DFT results

compound; symmetry; case; measured; theory; calculated band gap [eV]
Ti₂WCu₆; P6/mmm, no. 191; -; -; r2SCAN; 0.00
Ag₂BrCl; Cmmm, no. 65; -; -; HSEsol; 2.35
AuCuAl; P3m1; -; -; r2SCAN; 0.00
titanium(III) nitride; P6₃/mmc, no. 194; started as NiAs type; TiN (phase not stated): band gap = 0 eV (metallic, no gap); HSEsol; 0.00
VAu₄; I4/mmm, no. 139; +3% biaxial strain in the (001) plane, other dimensions held; -; HSE06; 0.00
MgSe₂; R-3m, no. 166; -; -; HSE06; 0.80
CaAg₂In; Fm-3m, no. 225; at 1.5 GPa; -; HSE06; 0.00
alpha-copper(I) gallium oxide; -; -0.5% biaxial strain in the (10-10) plane; unstrained CuGaO2 (R-3m): band gap = 2.55 eV (powder, optical absorption); evGW0@PBEsol; 2.42